Computed values

Experiment gives SnO (tetragonal, P4/nmm) a formation enthalpy of -286 kJ/mol. At the r²SCAN+rVV10 level, SnO (stannous oxide) [Cmce, No. 64] (remark: doubtful: it includes the strain energy of another functional's geometry) shows a formation energy of -1.3 eV atom⁻¹.

Experimentally, NiTiO3 (R-3) has a volume of 10.08 Å³/atom (diffraction). According to rigid-ion Morse (force field), NiTiO3 (nickel(II) titanate) [R3c, No. 161] has a cell volume per atom of 10 Å^3/atom.

According to MACE-MPA-0 (machine-learned potential), Ag2TaNbO6 [Cm] (remark: doubtful) has a lowest optical-branch frequency at the BZ center (negative for an imaginary mode) of 36.73 1/cm.

At the PET-OMat-S (machine-learned potential) level, C14 HfFe2 [P63/mmc] shows a formation energy of -0.3 eV atom⁻¹.

According to DFT (LDA), Al2CS [R3m, No. 160] (uniaxial strain ∥ [11-20]: +1%) has a cell length c of 17.84 Å, a density of 2.700 g cm⁻³, a ⟨dNN⟩ of 2.019 Å, a d_min(C–first shell) of 1.890 Å, a maximum distance from C to its first-shell neighbors of 2.010 Å and an avg. transverse strain εT of -0.235 %.

According to PBE+U, Mn2MgK3F9 [P4/mmm, No. 123] has a formation energy of -3.2 eV atom⁻¹.

At the DFT-PBE level, Ga3AlN4 [P3m1] (-1% uniaxial strain along [0001]) shows a static relative permittivity of 10.

At the EAM (force field) level, Ag2Ni [Immm, No. 71] shows a lowest optical-branch frequency at the BZ center (negative for an imaginary mode) of 106.3 1/cm.

At the DFT (LDA) level, In4BrClI2 [Cm] (at 1 GPa) shows a cell volume per atom of 30 Å^3/atom.

At the DFT (LDA) level, Sn3SeTe2 [P-3m1, No. 164] shows an elastic modulus C44 of 54.17 GPa, an isotropic Poisson ratio (VRH) of 0.244, a polycrystalline P-wave velocity of 3.878 km s⁻¹, an aggregate shear-wave velocity VS of 2.256 km s⁻¹ and a Debye temperature from elastic constants of 241.8 K.

According to PBEsol+D3, SrK2H2Br2 [P4/mmm, No. 123] (under 2 GPa) has a cell volume per atom of 27 Å^3/atom.

According to DFT-PBEsol, MnCdSeTe [Cm, No. 8] ((001) plane strained biaxially by -0.5%) has a lattice parameter along the a axis of 18.74 Å, a b lattice parameter of 4.354 Å, a cell length c of 8.722 Å, a density of 5.362 g cm⁻³, a ⟨dNN⟩ of 2.596 Å and a d_min(Te–first shell) of 2.671 Å.